Calculations on WTeSe (space group Pm) with r²SCAN+rVV10 yield a mean atomic volume of 23.4 A^3/atom. With r²SCAN, we obtain for W2RuB2 (space group Cmmm) a mean atomic volume of 11.1 A^3/atom. Calculations on VO (space group Pmmn) with r²SCAN yield a mean atomic volume of 9.7 A^3/atom. Experimentally, VO (Fm-3m) has a volume of 8.74 Å³/atom (diffraction). Calculations on SnGe2Cl4 (space group P-3m1) with HSEsol yield a mean atomic volume of 30.5 A^3/atom. With r²SCAN+U, we obtain for GdFeF6 (space group R-3) a mean atomic volume of 15.9 A^3/atom. Calculations on Na3As (space group P63/mmc) with r²SCAN+rVV10 yield a mean atomic volume of 24.4 A^3/atom. Experiment gives Na3As (P63/mmc) a volume of 25.17 Å³/atom (diffraction). With r²SCAN, we obtain for Fe3CoRh4 (space group Im-3m) a mean atomic volume of 13.3 A^3/atom. Calculations on Li2CoCrO4 (space group Imma) with r²SCAN+U yield a mean atomic volume of 8.3 A^3/atom. Calculations on NbXeIBr4 (space group P-1) (spin polarisation off) with r²SCAN+rVV10 yield a mean atomic volume of 36.3 A^3/atom. Calculations on sinoite (Si2ON2) with r²SCAN yield a mean atomic volume of 11.9 A^3/atom. When Si2ON2 (Cmc21) is measured, the volume is 11.81 Å³/atom (diffraction). Calculations on MnCo2 (space group Cmmm) with r²SCAN yield a mean atomic volume of 11.6 A^3/atom. Calculations on Cs2P2Se6 (space group Immm) with r²SCAN+rVV10 yield a mean atomic volume of 32.2 A^3/atom. Calculations on SrPb3Mn4O4(BO3)4 (space group Pm) with r²SCAN+U yield a mean atomic volume of 12.2 A^3/atom. Calculations on RbTlS (space group P63/mmc) with r²SCAN+rVV10 yield a mean atomic volume of 29.3 A^3/atom. Calculations on FrCuNpTe3 (space group Cmmm) with r²SCAN+rVV10 yield a mean atomic volume of 35.8 A^3/atom. Calculations on BaFeCl5 (space group C2/c) with r²SCAN yield a mean atomic volume of 25.7 A^3/atom. Calculations on Si(CN2)2 (space group Pn-3m) with GGA-PBE yield a mean atomic volume of 21.4 A^3/atom. With r²SCAN, we obtain for PdAuF5 (space group P-1) a mean atomic volume of 15.1 A^3/atom. With r²SCAN+rVV10, we obtain for Cr2TiO5 (space group Cc) a mean atomic volume of 10.1 A^3/atom. With rev-vdW-DF2, we obtain for Pd2S3Cl (space group C2/m) a mean atomic volume of 19.7 A^3/atom. Calculations on SrTiN2 (space group P4/nmm) with r²SCAN yield a mean atomic volume of 14.5 A^3/atom. With HSE06, we obtain for Na2BaO2 (space group I-42d) a mean atomic volume of 18.3 A^3/atom. With r²SCAN+U+rVV10, we obtain for MnZrI6 (space group P-31c) a mean atomic volume of 37.7 A^3/atom. With r²SCAN, we obtain for AcPaO4 (space group I41/amd) (spin polarisation off) a mean atomic volume of 14.8 A^3/atom.